r2SCAN+SOC gives C₁₃H₁₂N₂O₄ (P2₁) a r2SCAN gap with the coupling of 3.02 eV.
r2SCAN+SOC gives Li2Sr8B20O36(B2O5)(OH)2 (P-1) a r2SCAN gap with the coupling of 4.92 eV.
r2SCAN+SOC gives CaSi₇N₁₀ (Pc) a r2SCAN gap with the coupling of 4.30 eV.
r2SCAN+SOC gives BaMg₂(BO₃)₂ (P-1) a r2SCAN gap with the coupling of 4.47 eV.
r2SCAN+SOC predicts that NaAl(SeO₄)₂ (C2/m) has a r2SCAN gap with the coupling of 4.03 eV.
Measurements on BaIBr (Pnma) find a band gap of 5.58 eV (measured exciton peak). r2SCAN+SOC predicts that barium bromoiodide (Pnma) has a r2SCAN gap with the coupling of 3.67 eV.
r2SCAN+SOC gives Sr₂TeSe₅ (P2₁2₁2) a r2SCAN gap with the coupling of 0.08 eV.
r2SCAN+SOC predicts that C26H28O4 (P-1) has a r2SCAN gap with the coupling of 2.73 eV.
r2SCAN+SOC predicts that TlBeGaCl₄ (P2₁/m) has a r2SCAN gap with the coupling of 3.31 eV.
r2SCAN+SOC gives langasite-type lanthanum gallogermanate a r2SCAN gap with the coupling of 4.13 eV.
r2SCAN+SOC gives C₁₀H₁₄Cl₃NO₅ (P2₁) a r2SCAN gap with the coupling of 3.71 eV.
r2SCAN+SOC predicts that RbTl₂In₃F₁₂ (R-3m) has a r2SCAN gap with the coupling of 4.47 eV.